Calculations on VOF in No. 14 with GGA-PBE yield a cell volume per atom of 11.0 Å³/atom.

With r²SCAN, we obtain for SrLu2Ga2O7 in No. 139 a cell volume per atom of 11.6 Å³/atom.

With r²SCAN, we obtain for orthorhombic Ca2Si a cell volume per atom of 27.5 Å³/atom.

Measurements on Mn3ZnN (Pm-3m) find a volume of 11.88 Å³/atom (diffraction). With GGA-PBE, we obtain for Mn3ZnN in Pm-3m a cell volume per atom of 11.2 Å³/atom.

Calculations on KFeO3 in No. 221 with r²SCAN yield a cell volume per atom of 11.0 Å³/atom.

With r²SCAN+rVV10, we obtain for CsCu3TiS4 in No. 215 a cell volume per atom of 23.8 Å³/atom.

With r²SCAN, we obtain for CsNaCuS3 in No. 5 a cell volume per atom of 30.9 Å³/atom.

Calculations on YAgTe2 in No. 164 with r²SCAN+rVV10 yield a cell volume per atom of 28.4 Å³/atom.

Calculations on Cs5Co2O7 in No. 69 with r²SCAN+U yield a cell volume per atom of 25.6 Å³/atom.

With r²SCAN, we obtain for Co3RhS8 in No. 148 a cell volume per atom of 14.6 Å³/atom.

With r²SCAN, we obtain for BaLa2ZrO6 in No. 148 a cell volume per atom of 17.2 Å³/atom.

Calculations on HoWN3 in No. 15 (spin-unpolarized) with GGA-PBE yield a cell volume per atom of 15.5 Å³/atom.

Experiment gives K2B12H12 (Fm-3) a volume of 11.55 Å³/atom (diffraction). With r²SCAN, we obtain for K2B12H12 in No. 40 (spin-unpolarized) a cell volume per atom of 10.7 Å³/atom.

With GGA-PBE, we obtain for ScTaFe4 in No. 164 a cell volume per atom of 13.6 Å³/atom.

Measurements on MnO2 (P42/mnm) find a volume of 9.30 Å³/atom (diffraction). With GGA-PBE, we obtain for MnO2 in No. 10 a cell volume per atom of 9.4 Å³/atom.

When Be(OH)2 (P212121) is measured, the volume is 7.38 Å³/atom (diffraction). With r²SCAN, we obtain for Be(OH)2 in No. 144 a cell volume per atom of 7.1 Å³/atom.

Calculations on Pb2MnF6 in No. 42 with r²SCAN+U yield a cell volume per atom of 15.2 Å³/atom.

With r²SCAN, we obtain for TiTaNb in No. 62 a cell volume per atom of 17.7 Å³/atom.

Calculations on Ta4AlGe in P4/mcc with GGA-PBE yield a cell volume per atom of 17.1 Å³/atom.

With r²SCAN, we obtain for CsCrI3 in No. 194 a cell volume per atom of 39.2 Å³/atom.

Calculations on KTaS3 in No. 36 with r²SCAN+rVV10 yield a cell volume per atom of 25.0 Å³/atom.

Calculations on LiSn2Te3 in No. 166 (spin-unpolarized) with r²SCAN yield a cell volume per atom of 29.4 Å³/atom.

Calculations on ordered YAs0.25P0.75 in No. 12 with r²SCAN yield a cell volume per atom of 23.4 Å³/atom.

Calculations on Cs2BaSn4 in No. 11 with GGA-PBE yield a cell volume per atom of 48.0 Å³/atom.